Calculated properties

In3PAs2 [Imm2] | DFT (r2SCAN) | calculated widest gap near the Fermi level: 0.370 eV | calculated gap between filled and empty levels: 0.370 eV; vs measured: In3PAs2 (alloy, F-43m): band gap = 0.7 eV (0 K, transmission edge and photoluminescence)
MgCd2ZnS4 [Pm, no. 6], Cl_S (next to 3 Cd and 1 Zn), 12.5% Cl-doped | DFT (PBEsol) | calculated widest gap near the Fermi level: 1.519 eV | calculated gap between filled and empty levels: 0.000 eV